Experimentally, undoped MgSiAs2 (I-42d) has a band gap of 1.83 eV. With evGW0@r2SCAN, we obtain for Te substituting for Si in chalcopyrite MgSiAs2 (I-42d) (1 in 8) a calculated maximum gap around the Fermi energy of 0.543 eV and a calculated energy gap between occupied and unoccupied states of 0.336 eV.
Calculations on the (100) facet of ordered Ga₀.₆Al₀.₄P (Imm2) (7.7 Å slab) with hybrid DFT (HSE06) yield a calculated VBM–CBM gap of 2.06 eV.
Calculations on V_Zn (q = 0) (site 4 of 7) in MgZn₇S₄Se₄ (P1) (32 atoms per supercell) with r2SCAN+D3(BJ) (remark: doubtful: the moment doesn't fit the electron count, so bands are partly filled on this k-mesh) yield a total magnetic moment per cell of 0.986 Bohr magnetons and a largest single-site spin moment (m_max) of 0.319 Bohr magnetons.
Calculations on intermetallic TmZnSn₂ (P4/nmm) with HISS yield a calculated VBM–CBM gap of 0.00 eV.